Calculated properties

PBE run on Ba2Si (dibarium silicide) [Pnma] finished: density ρ = 4.35 g/cm3, cohesive energy of the solid = 3.11 eV atom⁻¹, total DOS at the Fermi energy = 0.02 per eV per atom
rev-vdW-DF2 run on barium calcium hydride (BaCaH4) [Pmc21] finished: volume per atom = 14.7 Å3/atom
r2SCAN run on LaPd3Al2 [P6/mmm] finished: volume per atom = 18.3 Å3/atom
r2SCAN run on V2Ba2NaKO8 [P-3m1] finished: formation energy per atom = -2.82 eV atom⁻¹
r2SCAN run on Ag2Cs2GeS4 [P2/c] finished: volume per atom = 29.9 Å3/atom
r2SCAN run on Ba2Pt2SiP [P21] finished: net magnetization = 0.00 μ_B/atom
HSE06 run on monoclinic yttrium oxyhydroxide finished: calculated bandgap = 5.78 eV
G0W0 with the Bethe-Salpeter equation (from r²SCAN) run on TaLaO2F4 [I4/m] (remark: estimated for the indirect exciton, with the direct one at 4.60 eV) finished: calculated E_g^opt (G0W0+BSE) = 4.29 eV
r2SCAN run on VNaTeO5 [P21/c] finished: net magnetization = 0.00 μ_B/atom
PBE run on AuBe5-type Ni5Zr [F-43m] finished: formation energy per atom = -0.33 eV atom⁻¹; vs measured: formation enthalpy = -210 kJ/mol
r²SCAN+rVV10 run on kullerudite (nickel diselenide) finished: largest atomic magnetic moment = 1.15 μB, magnetization = 0.00 T, min(E_non-FM) − E_FM = -166 meV per magnetic atom
r2SCAN run on Ac-Mg-Ni-Ag compound Ac3Mg3Ni2Ag [P-62m], (21-31)-oriented surface, spin-paired calculation finished: surface energy γ = 0.88 J/m^2
r2SCAN run on potassium aluminum sulfide (KAlS2) [I4/mcm] finished: net magnetization = 0.00 μ_B/atom
the learned potential PET-MAD, at its own relaxed structure and not DFT's run on Ti-Cd compound Ti3Cd2 [P-3m1] finished: MLIP-relaxed volume = 18.67 Å3/atom, E_f (MLIP energies, MLIP-relaxed geometries) = 0.016 eV atom⁻¹, machine-learned force field energy above the hull of competing phases at MLFF-optimised geometries = 108 meV/atom
PBEsol run on layer of AlInAsSb on +0%-strained AlGa3Sb4, starting with the cation plane finished: strain magnitude in the barrier = 0.225 %
LDA run on Sc dissolved in Al at 520°C under +1 GPa (remark: positive pressure is hydrostatic tension) finished: barrier height of the exchange jump = 0.799 eV, attempt frequency Γ_0 = 6.40 THz, solute diffusion activation energy = 1.56 eV, log10 of the solute diffusion coefficient in cm²/s = -11.46
r²SCAN+rVV10 run on potassium silver calcium chloride (KAgCa2Cl6) [Pmmn] finished: density ρ = 2.91 g/cm3, decomposition energy ΔE_d (compound minus competing phases) = 30 meV/atom, cohesive energy of the solid = 3.91 eV atom⁻¹
r2SCAN run on potassium cadmium arsenide (K4CdAs2) [R-3m] finished: net magnetization = 0.00 μ_B/atom
r2SCAN run on BaCu4S3 [Cmcm] finished: net magnetization = 0.00 μ_B/atom
r2SCAN run on barium copper sulfide (BaCu5S4) [Cm] finished: density ρ = 5.40 g/cm3, cohesive energy of the solid = 4.01 eV atom⁻¹, total DOS at the Fermi energy = 0.407 per eV per atom
r2SCAN run on Nd-Tb-Ni compound NdTb2Ni2 [C2/m], H_i center (remark: 4f moments left out) finished: binding energy of a single interstitial H atom = 0.95 eV, relaxation volume of one H interstitial = 1.8 Å^3, change in total magnetic moment of the cell on adding one H atom = 0.00 μB
r2SCAN run on zirconium rhodium germanide (ZrRhGe) [Pnma] finished: net magnetization = 0.00 μ_B/atom
derived from HSE06, and from the study of self-trapping (r²SCAN+rVV10, with the carrier's self-interaction removed) run on CsI [Fm-3m] finished: calculated energy gap minus the level depth of the self-trapped hole polaron = 2.74 eV
r2SCAN run on HfCd2B [P-3m1] finished: weighted surface energy γ̄ (Wulff shape) = 1.11 J/m^2, relative area of the most exposed facet family in the Wulff construction = 43 %, flatness of the equilibrium crystal shape = 1.71, elongation of the equilibrium crystal shape = 1, ECS sphericity = 0.87, energy of formation of a 5 nm nanocrystal = -0.257 eV atom⁻¹